Calculated properties

TlLaMg (P6̄2m, #189), -1.6% strain applied along the [112̄0] axis by PBEsol (remark: doubtful) -> density of states within about 0.2 eV of the Fermi energy 0.259 states/eV per atom
vacancy-ordered double perovskite Rb₂TeCl₆ (Fm3̄m, #225) by PET-OMat-S (machine-learned potential) -> volume 32.7 Å3/atom [lab value: volume = 29.77 Å³/atom (diffraction)]
C15 CaAl2 (Fd-3m), at 0.5 GPa by PBEsol -> unit-cell parameter a 7.927 Å, mass density 2.508 g cm⁻³, nearest-neighbor distance averaged over all atoms 2.964 Å, shortest Al–neighbor distance in the first coordination shell 2.803 Å, longest Al–X distance (X = first-shell neighbor) 2.803 Å, dilatation ΔV/V -0.822 % [lab value: CaAl2 (Cu2Mg type, Fd-3m) at ambient pressure: a = 8.038 Å; CaAl2 (Fd-3m) at ambient pressure: density = 2.405 g/cm³ (X-ray density)]
TaPb₂ScO₆ (Amm2, #38) by PBE (remark: doubtful) -> electron effective mass m* 0.73 m₀
BiSnNiAu (P3m1, #156) by PBE -> ΔEf -0.07 eV/atom
W₂TaN₃ (P3̄m1, #164), at 9 GPa by PBEsol -> density of states within about 0.2 eV of the Fermi energy 0.464 states/eV per atom
CdFeCs₂C₆N₆ (Fm3̄m, #225), +1.2% equibiaxial strain in (001) by SevenNet-0 (machine-learned potential) -> volume 19.8 Å3/atom
NiCs₂O₂ (I4/mmm, #139) by MACE-MPA-0 (machine-learned potential) -> c44 10.83 GPa, Poisson's ratio (Voigt–Reuss–Hill average) 0.301, polycrystalline longitudinal sound velocity 2.989 km/s, transverse elastic wave velocity in the polycrystal 1.594 km/s, Debye temperature from elastic wave velocities 175.6 K
AlCuPBr, 2D sheet by LDA (remark: doubtful) -> density of states within about 0.2 eV of the Fermi energy 0.587 states/eV per atom
Cs2BrI (P4/mmm) by PBE -> ΔEf -1.77 eV/atom
GeC (Pm, #6) by AM05 (remark: doubtful: it includes the strain energy of another functional's geometry) -> ΔEf 0.71 eV/atom
Al₄AgNiCo₂ (Pmmm, #47) by PBE -> density of states within about 0.2 eV of the Fermi energy 0.393 states/eV per atom, spin polarization P close to the Fermi level -0.16 %, maximum local spin moment 0.611 μB
Zr₂LaKO₆ (Pmm2, #25) by LDA (remark: doubtful) -> electron effective mass m* 0.64 m₀
Pb₃Si₃N₈ (P6̄, #174) by MACE-MPA-0 (machine-learned potential) -> volume 14.4 Å3/atom
PdTh₂ (I4/mcm, #140) by PBEsol -> lowest ω_opt(Γ) (< 0 if imaginary) 62.81 cm-1
cubic perovskite PbSnO3 (Pm-3m) by PBEsol -> volume 13.5 Å3/atom [lab value: PbSnO3 (Fd-3m): volume = 15.39 Å³/atom (diffraction)]
CuH₂N (I4̄, #82), at 2 GPa by r2SCAN -> calculated band gap 0.96 eV
PtSn₂HfSe₈ (C2/m, #12) by r2SCAN -> calculated band gap 0.45 eV
A15 V₃As, +1% equibiaxial strain in (110) by B3LYP -> calculated band gap 0.00 eV [lab value: unstrained V3As (A15, Pm-3n): band gap = 0 eV (a metal, no gap)]
dyscrasite (Ag₃Sb) (Pmm2, #25) by PET-OMat-S (machine-learned potential) (remark: without LO-TO splitting) -> ω_max(Γ) 132 cm-1
glaserite-type K₁.₅Na₀.₅CrO₄ by r2SCAN (remark: doubtful: it includes the strain energy of another functional's geometry) -> ΔEf -2.08 eV/atom
NiPtIr₂Si₄ (Pm, #6) by optB88-vdW -> calculated band gap 0.00 eV
ordered CdTe₀.₅S₀.₅ (P4̄m2, #115) by BLYP -> lowest ω_opt(Γ) (< 0 if imaginary) 46.85 cm-1
Sc₂Sr₂CAs₂ (P6̄m2, #187) by r2SCAN -> calculated band gap 0.00 eV
A-type Y₂O₃ (P3̄m1, #164) by LDA (remark: without LO-TO splitting) -> ω_max(Γ) 521 cm-1 [lab value: Y2O3 (Ia-3): highest zone-centre phonon = 592 cm⁻¹ (powder, Raman)]
HfZrSn4S12, sheet, +1% uniaxial strain along a shortest lattice vector by PBE0@PBE -> valence band maximum below the vacuum level 7.71 eV
WNb2VO8 (Pm), +3% uniaxial strain along [100] by PBEsol -> spin polarization P close to the Fermi level 21.40 %, maximum local spin moment 1.211 μB, energy difference ΔE with respect to the unstrained lattice 5.023 meV/atom, stress along the uniaxial loading direction (positive for tension) 4.992 GPa
inverse perovskite PbBa₃O (Pm3̄m, #221) by PBEsol -> polycrystalline shear modulus in the Voigt-Reuss-Hill approximation 27.17 GPa, Young's modulus (Voigt–Reuss–Hill average) 66.30 GPa, c11 74.78 GPa, c12 21.78 GPa, c44 27.63 GPa, Poisson's ratio (Voigt–Reuss–Hill average) 0.220
V₃Ta₂Si₃ (Ibam, #72) by PBE -> net magnetization 0.00 Bohr magnetons per atom
MoWCo6 (P-6m2) by PBE -> net magnetization 0.23 Bohr magnetons per atom
Ni₆CoMn (P4/mmm, #123), +0.8% equibiaxial strain in (001) by AM05 -> DOS at the Fermi level 1.185 states/eV per atom, spin polarization P close to the Fermi level -62.77 %, maximum local spin moment 3.085 μB
HfZrSi2 (Pmc21), +0.8% biaxial strain in the (010) plane by PBE -> volume 17.7 Å3/atom